Calculated properties

[r²SCAN] Ti₆Fe₇Zn₅ [R3̄m]: net magnetic moment μ = 0.49 μB/atom
[r²SCAN] VGaSi₂ [P4/nmm]: V/N = 15.2 Å³/atom
[r²SCAN] Y₂Mn₃Ni(101̄1) slab [R3̄m]: γ_surf = 1.46 J m-2
[diffusion Monte Carlo on cohesion (with LDA's fixed nodes, against r2SCAN+rVV10)] BeB₁₂N₂ [R3̄m]: diffusion Monte Carlo correction to the cohesive energy = -0.26 eV atom⁻¹
[r²SCAN] VPdGe [Pnma]: E(lowest non-FM order) − E(FM) = -174 meV per magnetic atom
[r2SCAN+rVV10] Mn₂Zn₃Sb₄ [Pm] (remark: the magnetic order is undecided): net magnetic moment μ = 0.85 μB/atom
[diffusion Monte Carlo on cohesion (with LDA's fixed nodes)] Si₂O₃F₂ [P321]: diffusion Monte Carlo cohesive energy = 6.01 eV atom⁻¹
[r²SCAN] MnCd [Pm3̄m]: theoretical E_gap = 0.00 eV
[r2SCAN+U+rVV10] CoThCl6 [P42/mcm]: enthalpy of formation = -1.80 eV atom⁻¹
[r2SCAN+rVV10] La₂Co₂S₅ [Pnma]: net magnetic moment μ = 0.00 μB/atom
[r2SCAN+U] Cu₂CrO₅ [C2/m]: E(lowest collinear) − E(spin spiral) = 0.0 meV per magnetic atom, spin-spiral twist rate q = 0 ° per nm, canting angle from collinear alignment of the spin spiral's closest spins that rotate relative to each other = 0.00 deg
[r²SCAN] ZnHfRuO₆ [P1̄] (remark: the magnetic order is undecided): net magnetic moment μ = 0.04 μB/atom
[HSE06] Ga₂RuO₆ [Pbcn]: theoretical Eg^dir = 1.06 eV, mass density = 6.22 g cm⁻³
[HSE06] Be₂B₂O₅ [C2]: theoretical E_gap = 8.88 eV
[r2SCAN+rVV10] NiHf2GeTe5 [R-3m]: V/N = 27.2 Å³/atom
[r2SCAN+rVV10] Mn₂GeSe₅ [P2₁/m]: net magnetic moment μ = 0.78 μB/atom
[r²SCAN] Sc2TiSi [Pbcm] (remark: the magnetic order is undecided): net magnetic moment μ = 0.23 μB/atom
[r2SCAN+U] MnF₃ [Pm3̄m]: shear modulus = 47 GPa, tensile modulus = 124 GPa
[r²SCAN] monoclinic HfO₂ [P2₁/c]: net magnetic moment μ = 0.00 μB/atom
[r²SCAN] Ti₂SiN₄ [P4̄2m]: net magnetic moment μ = 0.00 μB/atom
[r2SCAN+rVV10] 1T-ZrTe₂ [P3̄m1]: B0 = 27 GPa
[r²SCAN] CaSiO₃ [Imma]: mass density = 4.24 g cm⁻³, E_hull (compound itself excluded from the hull) = 194 meV/atom, cohesive energy = 6.14 eV atom⁻¹ [observed: CaSiO3 (wollastonite, triclinic, P-1): density 2.915 g/cm³]
[r²SCAN] LiBe4N3 [Cmcm]: V/N = 7.9 Å³/atom
[r2SCAN0] BeO [Fm3̄m]: V/N = 5.8 Å³/atom [observed: BeO (P63mc): volume 6.90 Å³/atom (diffraction)]